{"formula": "theta-Al2O3", "sg": "C2/m", "case": "Ge substituting for Al (4-fold site), 1 in 24", "expt.": "undoped Al2O3 (θ, C2/m): band gap 7.4 eV", "xc": "GW (G₀W₀@HSE06)", "calculated widest gap near the Fermi level [eV]": 3.791, "calculated gap between filled and empty levels [eV]": 2.812}
{"formula": "Ga₂AlSb₃", "sg": "P31m", "xc": "HSE06", "calculated widest gap near the Fermi level [eV]": 0.780, "calculated gap between filled and empty levels [eV]": 0.780}
{"formula": "Cu₂GaAlTe₄", "sg": "I4̄", "case": "In_Ga, sublattice concentration 1/4", "expt.": "Cu2GaAlTe4 (alloy, I-42d): band gap 1.45 eV (nanostructure)", "xc": "DD-RSH-CAM", "calculated widest gap near the Fermi level [eV]": 1.726, "calculated gap between filled and empty levels [eV]": 1.726}
{"formula": "Sc₂InGaN₄", "sg": "Pmmm", "case": "As_N (next to 2 Ga and 4 Sc), sublattice concentration 1/16", "xc": "HSE06", "calculated widest gap near the Fermi level [eV]": 0.334, "calculated gap between filled and empty levels [eV]": 0.334}
{"formula": "ordered Ga₀.₂₅Al₀.₇₅N", "sg": "Cc", "expt.": "Ga0.25Al0.75N (alloy, wurtzite, P63mc): band gap 5.25 eV (film, 300 K, deep-UV photoluminescence)", "xc": "HSEsol", "calculated widest gap near the Fermi level [eV]": 4.410, "calculated gap between filled and empty levels [eV]": 4.410}
{"formula": "Hf2S3Se", "sg": "Pm", "case": "neutral S interstitial, 24-atom cell", "xc": "HSE06+D3(BJ)", "calculated widest gap near the Fermi level [eV]": 1.571, "calculated gap between filled and empty levels [eV]": 1.571}
{"formula": "KHBr₂", "sg": "I4/mcm", "xc": "r2SCAN+rVV10", "calculated widest gap near the Fermi level [eV]": 5.248, "calculated gap between filled and empty levels [eV]": 5.248}
{"formula": "GaAl₂Sb₃", "sg": "P2", "case": "Zn_Ga, sublattice concentration 1/4", "xc": "LDA", "calculated widest gap near the Fermi level [eV]": 0.536, "calculated gap between filled and empty levels [eV]": 0.000}
{"formula": "ullmannite-type IrBiTe", "xc": "r2SCANh", "remark": "doubtful: the k-points may have missed a band edge, or a crossing of bands", "calculated widest gap near the Fermi level [eV]": 1.247, "calculated gap between filled and empty levels [eV]": 1.247}
{"formula": "KHSe₃", "sg": "P1̄", "case": "neutral Fᵢ, calculated in a cell of 30 atoms", "xc": "r²SCAN", "calculated widest gap near the Fermi level [eV]": 1.111, "calculated gap between filled and empty levels [eV]": 0.000}
{"formula": "AgNCO", "sg": "P2₁/m", "case": "P_O, sublattice concentration 1/8", "xc": "HSE06+D3(BJ)", "calculated widest gap near the Fermi level [eV]": 1.085, "calculated gap between filled and empty levels [eV]": 0.640, "net spin moment of the cell [μB]": 1, "largest spin moment on one atom [μB]": 0.124}
{"formula": "Ca₆Sn₂O", "sg": "Fm3̄m", "case": "Mn_Sn, sublattice concentration 1/8", "xc": "HSE06", "remark": "doubtful: the k-mesh, or the interpolation on it, may be too coarse", "calculated widest gap near the Fermi level [eV]": 0.321, "calculated gap between filled and empty levels [eV]": 0.321, "net spin moment of the cell [μB]": 1, "largest spin moment on one atom [μB]": 4.199}
{"formula": "ordered In₀.₇₅Al₀.₂₅Sb", "sg": "Cm", "case": "Bi_Sb (site 6 of 8), sublattice concentration 1/16", "xc": "HSE06", "calculated widest gap near the Fermi level [eV]": 0.565, "calculated gap between filled and empty levels [eV]": 0.565}
{"formula": "Zn5S2SeTe2", "sg": "R3m", "xc": "GW (G₀W₀@r2SCAN)", "calculated widest gap near the Fermi level [eV]": 1.514, "calculated gap between filled and empty levels [eV]": 1.514}
{"formula": "MgCdHg₃Te₅", "sg": "Cm", "case": "As_Te (next to 3 Cd and 1 Hg), sublattice concentration 1/15", "xc": "HSE06", "calculated widest gap near the Fermi level [eV]": 0.487, "calculated gap between filled and empty levels [eV]": 0.000}
{"formula": "Ta₄Co₅Sb₅", "sg": "I4̄", "case": "neutral Vac_Ta, calculated in a cell of 28 atoms", "xc": "MS1", "calculated widest gap near the Fermi level [eV]": 0.347, "calculated gap between filled and empty levels [eV]": 0.000}
{"formula": "Fr₂SiCl₆", "sg": "Fm3̄m", "xc": "HSE06", "calculated widest gap near the Fermi level [eV]": 4.883, "calculated gap between filled and empty levels [eV]": 4.883}
{"formula": "CaAg2SnS4", "sg": "I-42m", "case": "neutral S-on-Sn antisite, 32-atom cell", "xc": "SG4", "calculated widest gap near the Fermi level [eV]": 0.565, "calculated gap between filled and empty levels [eV]": 0.565}
{"formula": "Ba₂LaNbO₆", "sg": "R3̄", "case": "neutral Vac_Ba, calculated in a cell of 30 atoms", "xc": "HSE06", "calculated widest gap near the Fermi level [eV]": 4.682, "calculated gap between filled and empty levels [eV]": 4.682}
{"formula": "CdFeC₂O₆", "sg": "R3̄", "case": "B_C, sublattice concentration 1/8", "xc": "MN15-L", "remark": "doubtful", "calculated widest gap near the Fermi level [eV]": 1.360}
{"formula": "Sr₂SnI₆", "sg": "R3̄m", "case": "Bi_Sn, sublattice concentration 1/4", "xc": "MVS", "calculated widest gap near the Fermi level [eV]": 1.261, "calculated gap between filled and empty levels [eV]": 0.316}
{"formula": "K₂NaTa₃O₉", "sg": "P3̄m1", "xc": "r2SCAN0", "calculated widest gap near the Fermi level [eV]": 4.701, "calculated gap between filled and empty levels [eV]": 4.701}
{"formula": "ordered Mg₀.₇₅Hg₀.₂₅Te", "sg": "P4̄3m", "xc": "LDA", "calculated widest gap near the Fermi level [eV]": 1.082, "calculated gap between filled and empty levels [eV]": 1.082}
{"formula": "CsScTl₂Cl₆", "sg": "R3", "xc": "SG4", "calculated widest gap near the Fermi level [eV]": 3.470, "calculated gap between filled and empty levels [eV]": 3.470}